First-principles data

Compound  Symmetry  System  Method  Remark  Result  observed
wurtzite-derived orthorhombic N₂SnZn  Pna2₁, No. 33  light: lamp, lifetime: 1, gap: HSE06, bands: semilocal, electron mobility: 590, hole mobility: 22  a photovoltaic cell's simulation (drift-diffusion from r2SCAN+rVV10 and HSE06, with an input set by hand)  with an input set by hand  cell efficiency under the lamp 17.9 %; open-circuit voltage under the lamp 0.54 V; short-circuit current per watt under the lamp 458 mA/W; fill factor under the lamp 72 %  -
Al₅CoMn  P4/mmm, No. 123  -  DFT (PBEsol)  -  volume 14 Å³/atom  -
chalcopyrite CdSb₂Sn  -  -  DFT (r2SCAN)  -  bulk modulus 43 GPa  -
CuEr₂O₁₄S₂Te₂  P-1, No. 2  -  r2SCAN+U  -  volume 13 Å³/atom  volume = 13.23 Å³/atom (298 K, diffraction)
half-Heusler BiCuMg  -  -  DFT (r2SCAN)  -  shear modulus 34 GPa; Young's modulus 88 GPa  -
Fe₁₅O₁₆  P1, No. 1  -  r2SCAN+U  -  largest atomic moment 3.94 μB; magnetisation 0.14 T; lead of parallel spins over the best other order -58 meV per magnetic atom  -
Al₂CS  R-3m, No. 166  scheme: MBD-FI, parts: layers  HSE06+MBD-FI (on r2SCAN+rVV10's structures)  -  exfoliation energy in HSE06+MBD-FI 12.2 meV/Å²  -
Ba₁₁Cd₆Sb₁₂  C2/m, No. 12  -  r2SCAN+rVV10  -  volume 36 Å³/atom  -